Simulation summary

Formula; Space group; System; Method; Remark; Result; observed
Ca2MnCoSi2; P4/nmm; -; DFT (r2SCAN); -; "density 3.56 g/cm³; cohesive energy 4.07 eV/atom; states at Fermi level 0.375 per eV per atom"; -
caesium perbromate; I41/amd, no. 141; -; DFT (r2SCAN); -; volume 20 Å³/atom; volume 20.42 Å³/atom (diffraction)
barium iron oxide Ba3FeO5; Fmmm, no. 69; -; r²SCAN+U; -; "density 5.85 g/cm³; energy above competing phases 26 meV/atom; states at Fermi level 0.28 per eV per atom"; -
intermetallic LiSr2Pt3; R-3m, no. 166; -; rev-vdW-DF2; -; net moment 0.0 μB/atom; -
lithium titanium chloride LiTiCl3; Fddd, no. 70; -; r²SCAN+U+rVV10; -; "density 2.59 g/cm³; energy above competing phases 18 meV/atom"; -
Na2AuSb; Cmcm; -; HSEsol; -; "calculated least direct gap 0.65 eV; density 5.97 g/cm³; energy above competing phases -51 meV/atom"; -
CsTi2OTe2; P4/mmm, no. 123; double counting: fixed, kelvin: 300; PBEsol+DMFT at 300 K with a fixed double counting, paramagnetic; -; "paramagnet's gap by DMFT 0.0 eV; mass enhancement by DMFT 1.7; electronic heat capacity coefficient γ by DMFT, per formula unit 12.0 mJ/(mol K²); paramagnet's largest lasting local moment along one axis by DMFT 0.3 μB; largest instantaneous local moment along one axis by DMFT 1.58 μB"; -
Pr2Co2SiC; Immm, no. 71; -; DFT (PBE); -; "shear modulus 35.8 GPa; Young's modulus 97 GPa"; -
cobalt phosphosulphide; Pca21, no. 29; -; PBEsol, at 300 K with vibrations; -; volume at 300 K with vibrations by PBEsol 12.82 Å³ per atom; -
Eu4Sb2O; I4/mmm, no. 139; -; r²SCAN+rVV10; -; "density 7.36 g/cm³; energy above competing phases -49 meV/atom; cohesive energy 4.42 eV/atom; states at Fermi level 0.08 per eV per atom"; -
La3SbSe3; P213, no. 198; -; HSEsol; -; net moment 0.0 μB/atom; -
BiCdS2Cl; Pnma; -; DFT (r2SCAN); -; electronic permittivity by r2SCAN 7.33; -
Mg(CO2)(SO4); Imm2; -; DFT (r2SCAN); -; energy of formation -1.8 eV/atom; -
calcium rhodium arsenide CaRhAs; P213, no. 198; -; DFT (r2SCAN); -; volume 21 Å³/atom; -
yttrium gold germanide YAu2Ge2; I4/mmm, no. 139; -; DFT (r2SCAN); -; volume 20 Å³/atom; -
Sc5As3P; P4/nmm, no. 129; -; DFT (r2SCAN); the magnetic order is undecided; net moment 0.1 μB/atom; -
Sr4AuN2I; R-3m, no. 166; -; DFT (r2SCAN); -; net moment 0.0 μB/atom; -
intermetallic Cs4PbSnBi4; I222, no. 23; -; hybrid DFT (HSE06); -; calculated band gap 0.7 eV; -
intermetallic Ta2ZnAl3; P63/mmc, no. 194; -; DFT (r2SCAN); -; net moment 0.0 μB/atom; -
rhenium rhodium germanide Re4Rh3Ge; P-6m2, no. 187; -; DFT (r2SCAN); -; "density 16.41 g/cm³; energy above competing phases 300 meV/atom; cohesive energy 6.28 eV/atom; states at Fermi level 0.71 per eV per atom"; -
mercury platinum sulfide HgPtS2; P21/c, no. 14; -; DFT (r2SCAN); -; energy of formation -0.4 eV/atom; -
intermetallic ZrTiNb; P3m1, no. 156; -; DFT (PBE); -; net moment 0.0 μB/atom; -
Zr2TiNi9; R-3m; -; DFT (PBEsol); -; energy of formation -0.5 eV/atom; -
cobalt oxide Co5O8; C2, no. 5; -; r²SCAN+U; -; volume 10 Å³/atom; -